Simulation summary

| Formula | Symmetry | Case | Functional | Remark | Result | lab value |
|---|---|---|---|---|---|---|
| rhombohedral molybdenum diboride | - | - | MACE-MPA-0 (machine-learned potential) | - | volume per atom 9.3 Å^3/atom | MoB2 (P6/mmm): volume 8.27 Å³/atom (diffraction) |
| Ca2ZrRuO6 | I4/m | - | DFT (PBEsol) | - | ρ 5.056 g/cm3; mean NN distance 2.069 Å; lattice parameter a 5.500 Å; cell parameter along the c axis 8.001 Å; average distance between Ca and its 12 nearest neighbours 2.795 Å | - |
| B3C6PN2 | P1 | - | r2SCAN meta-GGA | - | volume per atom 6.7 Å^3/atom | - |
| Ga2NP | R3m | neutral Ga vacancy (next to 3 N and 1 P), 28-atom cell, from the pure elements | optB88-vdW | doubtful: it includes the strain energy of another functional's geometry | defect formation enthalpy ΔH_f 3.00 eV | - |
| sphalerite (zinc sulphide) | - | - | PET-OMat-S (machine-learned potential) | - | bulk modulus B 69 GPa | bulk modulus 77.1 GPa (cubic) |
| BaPtSi3 | I4mm | Fe(Pt), substitution level 1/5 | r2SCAN meta-GGA | doubtful: it includes the strain energy of another functional's geometry | substitutional energy 2.77 eV | - |
| zirconium titanate | C2/m | - | DFT (PBEsol) | - | lattice parameter a 10.87 Å; b-axis lattice constant 3.911 Å; cell parameter along the c axis 7.715 Å; ρ 4.394 g/cm3; mean NN distance 1.952 Å; β (conventional cell) 110.6 degrees | ZrTiO4 (orthorhombic, Pbcn): density 5.15 g/cm³ (theoretical density from unit cell) |
| CSi3 | P3m1 | V(Si)^0 (next to 3 C), silicon-rich, 36 atoms/cell | AM05 | doubtful: it includes the strain energy of another functional's geometry | defect formation enthalpy ΔH_f -0.52 eV | - |
| tiemannite (mercuric selenide) | - | (110) facet, 4.3 Å thin film | SCAN | doubtful: it includes the strain energy of another functional's geometry | γ_surf 0.14 J/m2 | - |
| Zr2SiGeO8 | I-4 | O(i)^0, 24 atoms per supercell, pure elements as reference | DFT-LDA | doubtful: it includes the strain energy of another functional's geometry | defect formation enthalpy ΔH_f 1.35 eV | - |
| MnFe | Pm-3m | Zn substituting for Mn, 6.25% Zn | DFT-LDA | doubtful: the average over energy may be far from the value at the Fermi level itself, and can even change the other way | electronic DOS in a window of about ±0.4 eV centered on the Fermi energy 1.476 states/eV per atom | - |
| Cu3Au-type PtCu3 | - | - | DFT (PBE) | - | volume per atom 13.0 Å^3/atom | - |
| In2SeS | R3m | sheet, 4 layers | PBE+D3 | doubtful | E_vac − E_CBM 5.38 eV | - |
| GaAlPSb(11-20) surface | P3m1 | 8.2 Å thin film | HSE06 hybrid DFT | - | E_vac − E_CBM 3.59 eV | - |
| Nb12Al2GaSn | Fm-3 | - | WC | - | electronic DOS in a window of about ±0.4 eV centered on the Fermi energy 1.250 states/eV per atom | - |
| molybdenum mononitride | P6_3/mmc | O(N), substitution level 1/16 | r2SCAN meta-GGA | - | substitutional energy -0.53 eV | - |